Compound; Symmetry; Case; Method; Remark; Result; measured
trigonal Ni-Ga compound Ni2Ga3; P-3m1, No. 164; -; DFT-PBE; -; density of states within about 0.2 eV of the Fermi level 0.288 states/eV per atom; -
hexagonal WSiC2; P63mc, No. 186; -; DFT-PBEsol; -; "lattice constant a 3.086 Å; lattice constant c 11.18 Å"; -
monoclinic Hf2Sn2Se3S5; Cm, No. 8; -; PBE+D3(BJ); -; "hole mass (harmonic mean over directions) 0.599 m_e; energy of mixing from HfSnS4 and HfSnSe4 in the P3m1 structure -5.938 meV/atom"; -
orthorhombic Si3C2Sn; Cmc21, No. 36; -; DFT-PBEsol; -; density of states within about 0.4 eV of the Fermi level 0.222 states/eV per atom; -
monoclinic Al2InGa3As4N2; Cm, No. 8; -; DFT-PBE; doubtful: it includes the strain energy of another functional's geometry; energy of mixing from Al2InGa3As6 and Al2InGa3N6 in the P31m structure 121.1 meV/atom; -
tetragonal LaSiGeNbO8; I-4m2, No. 119; -; DFT-PBEsol; doubtful; electron effective mass 5.93 electron masses; -
Al2Cu; P-3m1; (10-10) surface, 9.8 Å film; PET-OMat-S (machine-learned potential); -; surface energy 1.03 J/m²; -
chalcopyrite copper indium disulfide; -; -; DFT-PBEsol; -; volume 20.8 Å³ per atom; volume 21.20 Å³/atom (diffraction)
TaNbC2; P-6m2; (11-20) surface, 5.5 Å film; DFT-PBE; -; work function 3.95 eV; -
zinc blende zirconium monocarbide; -; Zr_i (q = 0), calculated in a cell of 32 atoms; DFT-r2SCAN; -; largest shift of a host atom 0.415 Å; -
monoclinic InAlB2Sb4(010) surface; Cm, No. 8; film 6.1 angstroms in thickness; DFT-r2SCAN; doubtful: it includes the strain energy of another functional's geometry; surface energy 0.32 J/m²; -
Al3GaAs4; P-43m; -; DFT-PBEsol; -; bulk modulus 72 GPa; -
trigonal Ga2NP(11-20) surface; P3m1, No. 156; film 3.5 angstroms in thickness; r2SCAN+D4; -; electron affinity 3.09 eV; -
beta-AlGaO3; C2/m; (100) surface, 17.7 Å film; HSE06@PBE; -; calculated band gap 4.76 eV; AlGaO3 (alloy, R-3c): band gap 6.45 eV (film, XPS energy-loss onset)
Cd2PCl; -; (11-20) film, about 9 Å thick (on the ordered crystal's own axes), with Sb for the outermost P; DFT-PBEsol; -; "mean distance to the nearest neighbour 2.537 Å; height between the outermost atoms 8.038 Å; distance from a replaced site to the nearest atom of the rest of the film 2.662 Å"; -
trigonal carborundum; P3m1, No. 156; N_C (site 4 of 5), 1-in-20 replacement; DFT-PBE; doubtful; "net spin moment of the cell 0.110 μB; largest spin moment on one atom 0.004 μB"; -